First-principles data

GGA-PBEsol run on tetragonal TaTe4 (P4/mcc), [110], [001] shear strain component = +1.12% (remark: without LO-TO splitting) finished: maximum zone-center phonon frequency (no LO-TO splitting) = 182 cm^-1
r²SCAN run on tetragonal Al2MgSrZn (I-4m2) finished: crystallographic density D_x = 3.311 g/cm³, average distance from each atom to its closest neighbor = 2.829 Å, a = 4.488 Å, c-axis length = 11.52 Å, average Al-site bond length (5 nearest neighbors) = 2.715 Å
r²SCAN+D3(BJ)-ATM run on monoclinic GaInSTe2 (Cc) finished: cell volume per atom = 31.1 A^3/atom
HSE run on Ni3Sn (P63/mmc), -2.4% uniaxial strain along [1-100] finished: cell volume per atom = 12.4 A^3/atom [lab value: unstrained Ni3Sn (P63/mmc): volume 12.89 Å³/atom (diffraction)]